Computed values

α-Bi2O3 (P21/c) by DFT-r2SCAN => calculated min. direct gap 2.94 eV; vs measured: Bi2O3 (β, tetragonal, P-421c): band gap = 2.58 eV
ε-tellurium tetraiodide, at the r2SCAN+rVV10 geometry by B3LYP (remark: it relaxed far from the starting structure) => calculated min. direct gap 2.64 eV
Th2Se5 (Pbcn) by HSE06+D3 => calculated min. direct gap 1.41 eV
monoclinic Bi4Pb7Se13 (#12) by HSE06, corrected for spin-orbit coupling => calculated min. direct gap 0.42 eV; vs measured: band gap = 0.29 eV (monoclinic)
monoclinic ZnNa2Ge2S6 (#9) by vdW-DF3-opt2 => calculated min. direct gap 2.14 eV; vs measured: band gap = 3.25 eV
Sm-211 (CuSm2BaO5) by DFT-r2SCAN (remark: 4f levels left out) => calculated min. direct gap 1.65 eV
orthorhombic CdCu2SiS4 (#31) by r2SCAN0 => calculated min. direct gap 3.33 eV; vs measured: band gap = 2.45 eV (orthorhombic)
orthorhombic VAgCs2S4 (#70) by r2SCANh => calculated min. direct gap 2.49 eV
monoclinic barium pentatitanate (#14) by DFT-HSE06 => calculated min. direct gap 4.38 eV
WCl4 (C2/m) by r2SCAN0 => calculated min. direct gap 2.29 eV
Tl2S (R3) by DFT-HSE06 (remark: it relaxed far from the starting structure) => calculated min. direct gap 1.55 eV; vs measured: band gap = 1.12 eV (anti-CdI2-type superstructure, optical absorption)
perovskite KCoF3 (Pm-3m) by r2SCAN0 => calculated min. direct gap 6.74 eV